First-principles data

crystal	symmetry	case	functional	result	expt.
monoclinic nickel diphosphide	-	+1.6% (100) biaxial strain, out-of-plane dimension fixed	GGA-PBEsol	mean distance to the nearest neighbour 2.212 Å; shortest distance from P to its first shell of neighbours 2.212 Å; longest distance from P to its first shell of neighbours 2.254 Å	-
AuCuSn2	P-3m1, No. 164	-	GGA-PBE	lowest optical phonon at the zone centre (negative if imaginary) 85.60 cm⁻¹	-
stannite CZGeSe	-	-	PBE+D3	elastic constant C44 35.22 GPa; Poisson's ratio (Hill average) 0.349; longitudinal speed of sound in a polycrystal 4.268 km/s; transverse speed of sound in a polycrystal 2.053 km/s; elastic Debye temperature 244.8 K	Debye temperature 260 K (polycrystal, from elastic constants, from ultrasonic pulse-echo speeds of sound)
Zr3Nb2C5	I4/mmm, No. 139	-	GGA-PBE	energy of formation -0.80 eV per atom	-
CuAlCr4S8	F-43m, No. 216	external pressure of 3 GPa	GGA-PBE	volume 17.1 Å³ per atom	-
BiMn2SbO6	R3, No. 146	NM calculation	GGA-PBE	volume 11.5 Å³ per atom	-
ordered Ta0.5Nb0.5P	Pc, No. 7	Pc configuration, 75% heteroatomic pairs	PET-OMat-S (machine-learned potential)	volume 16.0 Å³ per atom	-
CuZr	Pm-3m, No. 221	+3% equibiaxial strain in (111)	GGA-PBEsol	volume 17.3 Å³ per atom	-
V2N	P42/mnm	-	LDA	volume 10.2 Å³ per atom	-
ZrMoC2	R-3m, No. 166	constrained to the ZrNbC2 lattice	GGA-PBE	mean distance to the nearest neighbour 2.271 Å; mean distance from the Mo site to its 6 nearest neighbours 2.247 Å	-
aluminium nitride (AlN)	P63/mmc, No. 194	-	GW (G₀W₀@PBE)	calculated band gap 3.26 eV	AlN (hexagonal): band gap 6.2 eV (300 K, direct)
ordered ZnSe0.5Te0.5	P3m1, No. 156	-	LDA	energy of formation -0.52 eV per atom	-